Computed values

When SrSnSb2 (space group I-42d) (temperature: 300, bands: hse06) is calculated with derived from Boltzmann transport at a constant relaxation time (r²SCAN's bands fitted to HSE06's, with spin-orbit coupling), and from Boltzmann transport with scattering in proportion to the density of states (r²SCAN's bands fitted to HSE06's, with spin-orbit coupling), the intrinsic (undoped) Seebeck coefficient S at 300 K (consensus of both models) is 131 μV/K.
When BN (space group F-43m) is calculated with r²SCAN, of the electrons alone, at long wavelengths, the birefringence δ is 0.000 and the refraction index is 2.110. As measured, BN (F-43m) has a refractive index of 2.097 (cubic, at 712.5 nm, 300 K). As measured, BN (hexagonal layered (hBN), P63/mmc) has a size of the birefringence of 0.9 (single crystal, at 250 nm, optically negative, imaging spectroscopic ellipsometry).
We ran DFT (r2SCAN) on RbBa2Zr2N4F (space group I4/mmm) and found that its K0 is 76 GPa.
We ran a fit to the RPA's screening (on r²SCAN's bands) on pyrargyrite Ag3SbS3 (space group R3c) and found that its screening wave vector is 1.29 Å⁻¹.
We ran r²SCAN+rVV10 on Au3SbS3 (space group R3c) and found that its D_calc is 8.73 g/cm^3, its decomposition energy (negative if stable) is 0 meV/atom and its crystal binding energy relative to isolated atoms is 3.50 eV/atom.
We ran HSE06+D3 on C6Cl6 (space group P2_1/c) and found that its net magnetic moment μ is 0.00 μB per atom.
When marcasite-type RuP2 (space group Pnnm) is calculated with strained cells' levels (r²SCAN, without spin-orbit coupling), the hole deformation potential is 2.0 eV.
We ran r²SCAN+rVV10 on TaOI3 (space group P2_1/m) and found that its K0 is 24 GPa.
We ran r²SCAN+rVV10 on CrO3 (space group Pnma) and found that its G is 25 GPa and its Young's modulus E is 56 GPa.
When ordered Ba0.75Sr0.25Si (space group Pmm2) is calculated with r²SCAN, from the optical spectrum, the intraband plasma energy ħω_p is 1.79 eV.
When Mg5Al6O14 (space group P2/m) (temperature: 300) is calculated with DFT (r2SCAN), the κph ∥ c (300 K, BTE, r2SCAN) is 9.42 W/mK.
When vaterite-type YBO3 (space group C2/c) is calculated with hybrid DFT (HSE06), the mean atomic volume is 10.8 Å3/atom. Experimentally, YBO3 (Cmcm) has a volume of 10.89 Å³/atom (diffraction).
We ran r²SCAN with the gap of HSE06, with independent particles on BiAuO2 (space group P21/m) and found that its k (film, λ = 248 nm) is 1.52 and its optical constant n of the film at a wavelength of 248 nm is 2.66.
We ran DFT (r2SCAN) on GdB3O6 (space group P-6c2) and found that its min. optical phonon freq. (Γ point) is -35 1/cm.
We ran DFT (r2SCAN) on GaN (space group R3m) and found that its D_calc is 6.09 g/cm^3, its decomposition energy (negative if stable) is -622 meV/atom and its crystal binding energy relative to isolated atoms is 4.44 eV/atom. When GaN (P63mc) is measured, the density is 6.095 g/cm³. When GaN (wurtzite, P63mc) is measured, the cohesive energy is 4.53 eV per atom.
We ran DFT-PBEsol on Ti3Ta7 (space group P2/m) and found that its net magnetic moment μ is 0.00 μB per atom.